Simulation summary

Compound	Symmetry	Case	Method	Remark	Calculated electronic band gap [eV]	experiment
Pt₃S₂Te₄	-	2D slab	HSE	-	0.9	-
InYO₃(001) surface	Pnma	d_slab = 8.2 Å	HISS	-	4.2	bulk InYO3 (P63cm): band gap = 3.8 eV (powder, diffuse reflectance edge)
O3-TiNaS₂	R-3m	-	BEEF-vdW	-	0.0	-
MnSe₂O₅(001) surface	C2/c	d_slab = 12.7 Å	r²SCAN	-	2.0	-
PdIrGe₂	Pmn2₁	-	mBEEF	-	0.0	-
ordered Cd₀.₅Zn₀.₅Se₀.₅Te₀.₅	Cm	-	r²SCAN	-	0.4	-
Cr₈V(100) surface	I4/mmm	d_slab = 4.2 Å	r²SCAN	doubtful	0.0	-
SnPbMgSe₃(11-20) surface	P3m1	d_slab = 6.2 Å	HSE	-	0.9	-
orthorhombic CrB(100) surface	-	d_slab = 8.7 Å	HISS	-	0.0	bulk CrB (orthorhombic, Bf type, Cmcm): band gap = 0 eV (metallic, no gap)
AlGa₄In(100) surface	C2/m	d_slab = 6.8 Å	HSE	-	0.0	-
PbCaO₃(100) surface	Pnma	d_slab = 11.8 Å	HISS	-	2.1	-
Hf₄CN(100) surface	I4₁md	d_slab = 3.8 Å	HSE	-	0.0	-
ZrCoBC	P4/nmm	(100) surface, 8.4 Å film	r²SCAN	-	0.0	-
AcOBr	P4/nmm	(101) surface, 11.1 Å film	DFT-LDA	-	3.1	-
BiBa₂SbO₆(010) surface	C2/m	d_slab = 12.0 Å	HISS	-	3.1	-
TiHfN(11-20) surface	P3m1	d_slab = 9.3 Å	r²SCAN	-	0.0	-